DFT results

Crystal & Symmetry & Case & Functional & Result & lab value \\
\hline
CaIrO3-type MgO$_{3}$Si & - & - & r2SCAN+D3(BJ) & CBM effective mass 0.40 m_0 & - \\
rhombohedral Ag$_{3}$Mn$_{3}$Te$_{8}$V & #166 & - & PBEsol & near-Fermi-level density of states (DOS, window half-width ≈ 0.4 eV) 0.543 states/eV per atom; spin polarization around the Fermi energy 31.45 %; Hill shear modulus 18.75 GPa; Young's modulus (Voigt–Reuss–Hill average) 50.32 GPa; single-crystal elastic constant C11 77.97 GPa; single-crystal elastic constant C12 28.76 GPa & - \\
orthorhombic Co$_{4}$Ga$_{4}$TaTi$_{3}$ & #25 & - & PBEsol & total magnetic moment per atom 0.18 μB per atom & - \\
trigonal BaSi$_{2}$ & - & +0.8% [11-20] uniaxial strain & vdW-DF-C09 & near-Fermi-level density of states (DOS, window half-width ≈ 0.2 eV) 0.335 states/eV per atom; average Fermi velocity 5.841 10⁵ m/s; strain energy 0.469 meV per atom; uniaxial stress (tension positive) 0.653 GPa & - \\
monoclinic ordered LaCoSi$_{0.5}$Ge$_{0.5}$P & #11 & spin-polarized, FM & PBEsol & a 8.078 Å; b-axis length 4.037 Å; cell length c 9.105 Å; theoretical density 6.244 g/cm3; mean distance to the closest neighbouring atom 2.441 Å; angle β between the conventional lattice vectors a and c 90.08 deg & - \\
tetragonal AuCuSn & #139 & (001) biaxial strain, ε = +1% & r2SCAN+SOC & calculated energy band gap 0.00 eV & - \\
orthorhombic Cl$_{8}$OPSb & #62 & - & HSE06+D3(BJ) & volume per atom 25.9 A^3/atom & volume = 26.86 Å³/atom (diffraction) \\
tetragonal ordered Ba$_{0.25}$Sr$_{0.5}$Ca$_{0.25}$MgCoSn$_{2}$ & #139 & - & HSE06 & volume per atom 23.8 A^3/atom & - \\
tetragonal ordered Ge$_{0.9}$Sn$_{0.1}$ & #82 & (001) biaxial strain, ε = +1.6% & rSCAN & near-Fermi-level density of states (DOS, window half-width ≈ 0.2 eV) 0.005 states/eV per atom & - \\
In3BAs2Sb2 & P3m1 & - & r²SCAN & volume per atom 28.1 A^3/atom & - \\
tetragonal B$_{2}$IrRuSc & #119 & - & r²SCAN & near-Fermi-level density of states (DOS, window half-width ≈ 0.2 eV) 0.323 states/eV per atom; Hill shear modulus 93.93 GPa; Young's modulus (Voigt–Reuss–Hill average) 240.8 GPa; single-crystal elastic constant C11 333.8 GPa; single-crystal elastic constant C12 130.5 GPa; single-crystal elastic constant C13 138.4 GPa & - \\
monoclinic Ca$_{2}$CrO$_{6}$V & #12 & in the unit cell of Ca$_{2}$CrTaO$_{6}$ & HSE06 & calculated energy band gap 2.09 eV & - \\